Calculated properties

Crystal, Space group, expt., Functional, Result
CsLaZnTe3, "Cmcm, No. 63", -, Boltzmann equation in r2SCAN, wave-like tunneling fraction of the lattice thermal conductivity at 300 K from the Boltzmann transport equation with r2SCAN 12.87 %; ratio of maximum to minimum directional lattice thermal conductivity at 300 K from the Boltzmann transport equation with the r2SCAN functional 4.31; smallest principal value of the lattice thermal conductivity tensor at 300 K calculated with the r²SCAN functional 0.266 W m-1 K-1; mean fractional phonon linewidth at T = 300 K from r²SCAN Boltzmann transport calculations 3.94 %; average lattice thermal conductivity at 300 K from the Boltzmann transport equation with r2SCAN 0.68 W m-1 K-1
Y6MnSi2S14, "P3, No. 143", -, Boltzmann equation in r2SCAN, wave-like tunneling fraction of the lattice thermal conductivity at 300 K from the Boltzmann transport equation with r2SCAN 13.74 %; average frequency-normalised phonon broadening at 300 K at the r2SCAN level 2.0 %
CaAgAs, "P-62m, No. 189", -, Boltzmann equation in r2SCAN, wave-like tunneling fraction of the lattice thermal conductivity at 300 K from the Boltzmann transport equation with r2SCAN 9.00 %; average frequency-normalised phonon broadening at 300 K at the r2SCAN level 2.9 %
BiIrS, "P2_13, No. 198", -, Boltzmann equation in r2SCAN, wave-like tunneling fraction of the lattice thermal conductivity at 300 K from the Boltzmann transport equation with r2SCAN 0.35 %; ratio of maximum to minimum directional lattice thermal conductivity at 300 K from the Boltzmann transport equation with the r2SCAN functional 1.00; smallest principal value of the lattice thermal conductivity tensor at 300 K from the Boltzmann transport equation with r²SCAN 16.03 W m-1 K-1; mean fractional phonon linewidth at T = 300 K from r²SCAN Boltzmann transport calculations 0.31 %; average lattice thermal conductivity at 300 K from the Boltzmann transport equation with r2SCAN 16.03 W m-1 K-1
MgZn2O3, "Cmc2_1, No. 36", -, Boltzmann equation in r2SCAN, wave-like tunneling fraction of the lattice thermal conductivity at 300 K from the Boltzmann transport equation with r2SCAN 0.79 %; ratio of maximum to minimum directional lattice thermal conductivity at 300 K from the Boltzmann transport equation with the r2SCAN functional 1.25; smallest principal value of the lattice thermal conductivity tensor at 300 K from the Boltzmann transport equation with r²SCAN 23.73 W m-1 K-1; mean fractional phonon linewidth at T = 300 K from r²SCAN Boltzmann transport calculations 0.94 %; average lattice thermal conductivity at 300 K (r2SCAN) 26.0 W m-1 K-1
Sr2MgWO6 (strontium magnesium tungstate), "I4/m, No. 87", -, Boltzmann equation in r2SCAN, wave-like tunneling fraction of the lattice thermal conductivity at 300 K from the Boltzmann transport equation with r2SCAN 15.61 %; ratio of maximum to minimum directional lattice thermal conductivity at 300 K from the Boltzmann transport equation with the r2SCAN functional 1.22; smallest principal value of the lattice thermal conductivity tensor at 300 K from the Boltzmann transport equation with r²SCAN 2.54 W m-1 K-1; average frequency-normalised phonon broadening at 300 K at the r2SCAN level 3.6 %; average lattice thermal conductivity at 300 K from the Boltzmann transport equation with r2SCAN 2.73 W m-1 K-1
Cu2Ta4O11, "C2/c, No. 15", -, Boltzmann equation in r2SCAN, wave-like tunneling fraction of the lattice thermal conductivity at 300 K from the Boltzmann transport equation with r2SCAN 47.53 %; maximum-to-minimum directional phonon thermal conductivity ratio at 300 K from the r²SCAN functional 1.71; smallest principal value of the lattice thermal conductivity tensor at 300 K calculated with the r²SCAN functional 1.25 W m-1 K-1; average frequency-normalised phonon broadening at 300 K at the r2SCAN level 6.9 %; average lattice thermal conductivity at 300 K from the Boltzmann transport equation with r2SCAN 1.56 W m-1 K-1
Cd2ZnSe3, "Cc, No. 9", "Cd2ZnSe3 (alloy, P63mc): thermal conductivity 2.449 W/(m K) (295 K, photopyroelectric diffusivity and effusivity)", Boltzmann equation in r2SCAN+rVV10, wave-like tunneling fraction of the lattice thermal conductivity at 300 K from the Boltzmann transport equation with r2SCAN 3.35 %; ratio of maximum to minimum directional lattice thermal conductivity at 300 K from the Boltzmann transport equation with the r2SCAN functional 1.14; smallest principal value of the lattice thermal conductivity tensor at 300 K from the Boltzmann transport equation with r²SCAN 3.92 W m-1 K-1; mean fractional phonon linewidth at T = 300 K from r²SCAN Boltzmann transport calculations 2.32 %; average lattice thermal conductivity at 300 K from the Boltzmann transport equation with r2SCAN 4.13 W m-1 K-1